Simulation summary

Crystal, Space group, experiment, Method, Remark, Bulk modulus [GPa]
WPdGe, P-62m, -, PET-OMat-S (machine-learned potential), -, 198
cubic barium tin oxide, Pm-3m, "bulk modulus = 176 GPa (cubic perovskite, powder, 300 K, high-pressure synchrotron x-ray diffraction)", PBEsol, -, 150
manganese metastannate (MnSnO3), R32, "MnSnO3 (perovskite, Pnma): bulk modulus = 196 GPa (high-pressure phase, extrapolated to zero pressure, diamond-anvil powder XRD)", rigid-ion Morse (force field), not the ground state, 145
inverse perovskite Sc3InC, -, -, r²SCAN, -, 104
YSc2In2N5, I4mm, -, PBE, -, 169
AlInN2, P-4m2, -, revPBE, -, 141
indium(III) nitride (InN), F-43m, "InN (wurtzite, P63mc): bulk modulus = 125.5 GPa (fitted with unusually high pressure derivative 12.7, angle-dispersive X-ray diffraction)", PBEsol, -, 135
ordered Si0.875Ge0.125, P-43m, -, LDA, -, 94
TaNb4N5, P-6m2, -, PBEsol, -, 343
In5N2P3, R3m, -, MACE-MPA-0 (machine-learned potential), -, 77
Zr3RuW2Si3, Amm2, -, MACE-MPA-0 (machine-learned potential), -, 189
Si3Sn2C, P321, -, PBEsol, -, 92
SrCaIr3O8, R3m, -, SevenNet-0 (machine-learned potential), -, 100
W2MoN3, Cm, -, PET-MAD-S 1.6 (machine-learned potential), -, 321
Cu2GaBSe4, I-4, -, MACE-MPA-0 (machine-learned potential), -, 69
Al3InO6, Pc, -, SevenNet-0 (machine-learned potential), -, 195
TaMoS4, P-6m2, -, PBE+D3(BJ), -, 61
Ba3SrF4Cl4, I4mm, -, SevenNet-l3i5 (machine-learned potential), -, 39
BaCaW2O8, I-4, -, PET-OMat-S (machine-learned potential), -, 61
LaScAs2O8, I-4m2, -, MACE-MPA-0 (machine-learned potential), -, 111
Pb3SSeTe, P3m1, -, PET-MAD-S 1.6 (machine-learned potential), -, 47
BiRuO3, R3c, -, SevenNet-l3i5 (machine-learned potential), -, 138
CoPtNi, P4/nmm, -, SevenNet-0 (machine-learned potential), -, 252
SnPbSi3CGe4, Cm, -, PET-MAD-S 1.6 (machine-learned potential), -, 72
Hf3W3C5, Cm, -, PET-OMat-S (machine-learned potential), -, 228
FeSeS, Pmn21, -, MACE-MPA-0 (machine-learned potential), -, 137
Li3GaIn2O6, C2/m, -, MACE-MPA-0 (machine-learned potential), -, 94
Al2InGa3Sb6, P31m, -, MACE-MPA-0 (machine-learned potential), -, 49
ordered In0.6Al0.4P0.8Sb0.2, Cm, -, PBEsol, -, 67
Mn3Fe, Pm-3m, -, MEAM (force field), -, 145
NiAgIn3, P3m1, -, MACE-MPA-0 (machine-learned potential), -, 71
ScZnAlO4, Imma, -, SevenNet-l3i5 (machine-learned potential), -, 164